First-principles data

TiNb4 (space group I4/m), at 1.5 GPa / r²SCAN / volume: 17.6 Å³ per atom
Cd4ZnSeTe4 (space group I-4m2, #119) / vdW-DF2 / volume: 36.5 Å³ per atom
CsCl-type CoGa, -0.75% isotropic strain within the (111) plane / PET-OMat-S (machine-learned potential) / volume: 11.9 Å³ per atom [experimental value: unstrained CoGa (Pm-3m): volume = 11.98 Å³/atom (diffraction)]
Zr2Nb2FeCo (space group P42_12, #90) / GGA-PBEsol / volume: 16.3 Å³ per atom
FrCs3H4O4 (space group P1), P1 order with 50% unlike pairs / GGA-PBEsol / volume: 17.8 Å³ per atom
W2PtAl3 (space group R-3m) / HSEsol+SOC / volume: 14.3 Å³ per atom
V4Cu5O12 (space group C2/c) / r²SCAN / volume: 10.4 Å³ per atom
K2MgC2O6 (space group R-3m, #166) / MACE-MPA-0 (machine-learned potential) / volume: 12.9 Å³ per atom
Ti4W5 (space group P-3m1, #164), -1% isotropic strain within the (10-10) plane / HSE03 / volume: 15.8 Å³ per atom
TaTi2S4Se2 (space group P3m1, #156) / rev-vdW-DF2 / volume: 20.5 Å³ per atom
Cd3ZnS2Te2 (space group R3m), +1% biaxial strain in the (0001) plane / Stillinger-Weber (force field) / volume: 28.2 Å³ per atom
Cd2Hg3Te5 (space group R3m, #160) / GGA-PBEsol / volume: 34.5 Å³ per atom
Rb5CuBiSb (space group R3m, #160) / GGA-PBEsol / volume: 39.8 Å³ per atom
C4H4O2 (space group P2_1, #4), 0.5 GPa / HSE06+D3 / volume: 9.8 Å³ per atom [experimental value: C4H4O2 (P21) at ambient pressure: volume = 10.63 Å³/atom (190 K, diffraction)]
tin (space group P6_3/mmc, #194) / PET-OMat-S (machine-learned potential) / volume: 36.8 Å³ per atom [experimental value: Sn (I41/amd): volume = 27.06 Å³/atom (298 K, diffraction)]
HfRhP (space group Pnma, #62) / HSE03 / volume: 14.9 Å³ per atom
ScAgCd2 (space group Fm-3m, #225) / WC / volume: 19.1 Å³ per atom
CaCuGa6 (space group P4/mmm, #123), 5 GPa / r²SCAN / volume: 17.2 Å³ per atom
VCd3 (space group Pm-3m, #221) / BEEF-vdW (remark: not the ground state) / volume: 21.0 Å³ per atom
copper germanium telluride (space group Imm2, #44) / PET-OMAD-S (machine-learned potential) / volume: 26.4 Å³ per atom
RuCoAg2Al6 (space group P3m1, #156), -3.6% isotropic strain within the (10-10) plane / HSE06 / volume: 15.1 Å³ per atom
Ti3Ta2N4 (space group C2/m, #12), 4 GPa / r²SCAN / volume: 10.7 Å³ per atom
TaMo2W3Al2 (space group C2), -0.5% biaxial strain in the (001) plane / EAM (force field) / volume: 16.7 Å³ per atom
SrZrN2 (space group I-42d, #122), 6 GPa / HSE06 / volume: 16.5 Å³ per atom